optB88-vdW predicts that InGaLu2O6 (C2/m) has an average electron effective mass of 0.29 m_0. GGA-PBEsol predicts that monoclinic InGa$_{2}$Al$_{2}$As$_{5}$ (Cm) has a formation energy per atom of -0.1 eV/atom. PET-OMat-S (machine-learned potential) gives a neutral platinum antisite on the copper site (Pt$_\text{Cu}$) (next to 3 Au, 3 Cu and 6 Pt) in monoclinic Pt$_{3}$Au$_{2}$Cu$_{4}$ (C2/m) (36-atom cell, chemical potentials of the pure elements) a defect formation enthalpy ΔH$_{f}$ of 0.2 eV. rVV10 predicts that Pb substituting for Sb (3-fold site) in YSb4Te7 (P-3m1) (1 in 12) has a near-Fermi-level density of states (DOS, window half-width ≈ 0.4 eV) of 0.368 states/eV per atom. r²SCAN predicts that an arsenic-for-germanium substitution (As$_\text{Ge}$) in orthorhombic ScGe (Cmcm) (12.5% As doping) has a lattice constant a of 3.953 Å, a lattice constant b of 10.12 Å, a length of lattice vector c of 3.812 Å, a mean dopant–neighbour distance over the 9 closest atoms of 2.822 Å and a volume change per atom of 0.073 %. r²SCAN predicts that perovskite KTaO$_{3}$ has a volume of 13 A^3/atom. In experiments on it, the volume is 12.69 Å³/atom (298 K, diffraction). HISS gives the (110) face of tetragonal Mg$_{2}$STe (I$\bar{4}$2d) (d$_{slab}$ = 6.4 Å) an E$_{vac}$ − E$_{VBM}$ of 6.4 eV. r2SCAN+SOC gives a neutral Al vacancy (next to 4 N) in Ga3Al3N5P (Cm) (36-atom cell) a calculated maximum bandgap in the neighbourhood of the Fermi energy of 0.775 eV and a calculated electronic gap between occupied and empty levels of 0.000 eV. HISS+SOC predicts that Cl substituting for Br (next to 3 Na and 3 Sn) in a sheet of NaSnBr3 (1 in 12) has a calculated maximum bandgap in the neighbourhood of the Fermi energy of 3.259 eV and a calculated electronic gap between occupied and empty levels of 3.259 eV. LDA predicts that a fluorine-for-oxygen substitution (F$_\text{O}$) (4-fold site) in triclinic Na$_{4}$MoN$_{2}$O$_{2}$ (P$\bar{1}$) (1 of 8 replaced) has a net spin magnetization integrated over the cell of 1 μB and a largest local magnetic moment (spin contribution) of 0.514 μB. optB88-vdW gives NbMoS2Se2 (P3m1) a near-Fermi-level density of states (DOS, window half-width ≈ 0.4 eV) of 0.401 states/eV per atom. HISS gives the (001) face of tetragonal Tl$_{2}$HgSiTe$_{4}$ (I$\bar{4}$2m) (d$_{slab}$ = 17.5 Å) a work function φ of 5.5 eV.